First-principles data

Li2O (#136), (110) face, slab thickness = 9.1 Å by LDA -> calculated band gap 2.19 eV; vs expt.: bulk Li2O (Fm-3m): band gap 8.0 eV
BaPd2P4 (#139) by r2SCAN -> calculated band gap 0.00 eV